DFT results

GLLB-SC predicts that InAlN2 (P3m1) (+2.25% uniaxial strain along [1-100]) has a hole mass (harmonic mean over directions) of 0.557 m_e.
PET-MAD-S 1.6+D3(BJ) (machine-learned potential) gives rhombohedral ordered Na0.5Li0.5SbF6 (R-3m) a lowest optical phonon at the zone centre (negative if imaginary) of -57.00 cm⁻¹.
GLLB-SC gives rhombohedral N2NaNb (R-3m) (+1% uniaxial strain along [1-100]) a calculated smallest direct gap of 2.558 eV.
SCAN gives rhombohedral Ba2BiO6Ta a calculated smallest direct gap of 2.822 eV. When Ba2BiO6Ta (R-3) is measured, the band gap is 3.2 eV (film, 40 nm, optical absorption).
r²SCAN gives β-Zn2V2O7 (C2/m) (-3.6% uniaxial strain along [100]) a longest distance from V to its first shell of neighbours of 1.769 Å and a mean transverse strain of 1.276 %.
WC gives tetragonal Co2IrNi (P4/mmm) (remark: not the ground state; doubtful: it includes the strain energy of another functional's geometry) a formation energy of 0.08 eV per atom.
PBE gives a nanosheet of ordered AlTe0.25Se0.5S0.25 (remark: doubtful) an electron affinity of 3.90 eV.
PBE0@PBE predicts that orthorhombic ordered HfSn0.5Ge0.5O4 (Cmmm) (-1.5% biaxial strain in the (010) plane) has a calculated band gap of 4.85 eV.
r²SCAN gives tetragonal F4IK (I4/mcm) a volume of 18.8 Å³ per atom.
LDA predicts that cubic Fe4YZr (F-43m) has a density of states within about 0.2 eV of the Fermi level of 0.960 states/eV per atom, a spin polarisation near the Fermi level of 6.85 % and a largest spin moment on one atom of 1.583 μB.
revPBE predicts that a nanosheet of Mo2S6V has a density of states within about 0.2 eV of the Fermi level of 0.329 states/eV per atom, a spin polarisation near the Fermi level of 44.99 % and a largest spin moment on one atom of 0.346 μB.
PBE predicts that tetragonal O2PbSSn (I4mm) has a formation energy of -0.75 eV per atom.